DFT results

When Ag3LaZr2 (P4/mmm, No. 123) is calculated with SevenNet-l3i5 (machine-learned potential) (remark: without LO-TO splitting), the highest zone-center phonon frequency is 125 cm⁻¹.
We ran SevenNet-l3i5 (machine-learned potential) on AsS4Y6 (Cmcm, No. 63) (remark: without LO-TO splitting) and found that its highest zone-center phonon frequency is 311 cm⁻¹.
When F5Fr2Pt (P4/mmm, No. 123) is calculated with PET-MAD-S 1.6 (machine-learned potential) (remark: without LO-TO splitting), the highest zone-center phonon frequency is 534 cm⁻¹.
When Pd2In (C2/m) is calculated with HSE06 (remark: without LO-TO splitting), the highest zone-center phonon frequency is 194 cm⁻¹.
We ran MACE-MPA-0 (machine-learned potential) on Rh6Ti7 (R-3m, No. 166) (remark: without LO-TO splitting) and found that its highest zone-center phonon frequency is 312 cm⁻¹.
When MgNa2S4Sn (P-42m, No. 111) is calculated with SOGGA (remark: without LO-TO splitting), the highest zone-center phonon frequency is 357 cm⁻¹.
We ran SevenNet-0 (machine-learned potential) on As6Ga7Sb (R3m, No. 160) (remark: without LO-TO splitting) and found that its highest zone-center phonon frequency is 220 cm⁻¹.
When BaMn2NP (Cmcm, No. 63) is calculated with MACE-MPA-0 (machine-learned potential) (remark: not the ground state; without LO-TO splitting), the highest zone-center phonon frequency is 392 cm⁻¹.
When Al3NiTi (P3m1, No. 156) is calculated with EAM (force field) (remark: without LO-TO splitting), the highest zone-center phonon frequency is 292 cm⁻¹.
We ran MACE-MPA-0 (machine-learned potential) on Au2In3Zn (Pn-3m, No. 224) (remark: without LO-TO splitting) and found that its highest zone-center phonon frequency is 146 cm⁻¹.
We ran PET-MAD-S 1.6 (machine-learned potential) on C2SiTi (Pmc2_1, No. 26) (remark: without LO-TO splitting) and found that its highest zone-center phonon frequency is 868 cm⁻¹.
We ran LDA on Ni2FeCo (I-4m2) (remark: without LO-TO splitting) and found that its highest zone-center phonon frequency is 282 cm⁻¹.
We ran PET-OMat-S (machine-learned potential) on AgAl8Ga4La2Pt (I4/mmm, No. 139) (remark: without LO-TO splitting) and found that its highest zone-center phonon frequency is 333 cm⁻¹.
When La4RuAg3 (Pmm2) is calculated with PBEsol (remark: without LO-TO splitting), the highest zone-center phonon frequency is 144 cm⁻¹.
We ran r²SCAN on NiO (Fm-3m) (+1.6% biaxial strain in the (001) plane) (remark: not the ground state; without LO-TO splitting) and found that its highest zone-center phonon frequency is 322 cm⁻¹. When NiO (Fm-3m) is measured, the highest zone-centre phonon is 399 cm⁻¹ (at room temperature, by infrared reflectivity, on a single crystal).
When dibarium stannate (Fddd, No. 70) is calculated with rigid-ion Morse (force field) (remark: without LO-TO splitting), the highest zone-center phonon frequency is 758 cm⁻¹.
We ran PET-MAD-S 1.6 (machine-learned potential) on BaFScTe2 (P4/mmm, No. 123) (remark: without LO-TO splitting) and found that its highest zone-center phonon frequency is 260 cm⁻¹.
We ran PBEsol on CuPt8 (I4/mmm, No. 139) (remark: without LO-TO splitting) and found that its highest zone-center phonon frequency is 191 cm⁻¹.
We ran SevenNet-l3i5 (machine-learned potential) on Co2InNi2Pd (P3m1, No. 156) (remark: without LO-TO splitting) and found that its highest zone-center phonon frequency is 242 cm⁻¹.
We ran SevenNet-0 (machine-learned potential) on FeCo2Ni9 (P4/mmm) (remark: without LO-TO splitting) and found that its highest zone-center phonon frequency is 296 cm⁻¹.
When CoCu4PdZn6 (I4/mmm, No. 139) is calculated with PET-OMat-S (machine-learned potential) (remark: without LO-TO splitting), the highest zone-center phonon frequency is 227 cm⁻¹.
When Cu5Ta (P-62m, No. 189) is calculated with ADP (force field) (remark: doubtful: it relaxed to a cell whose proportions differ from the given one's by over 8%; without LO-TO splitting), the highest zone-center phonon frequency is 263 cm⁻¹.
When MoFe5 (P-62m) is calculated with MACE-MPA-0 (machine-learned potential) (remark: without LO-TO splitting), the highest zone-center phonon frequency is 170 cm⁻¹.
We ran PET-OMat-S (machine-learned potential) on Ga3In2N4Sb (R3m, No. 160) (remark: without LO-TO splitting) and found that its highest zone-center phonon frequency is 646 cm⁻¹.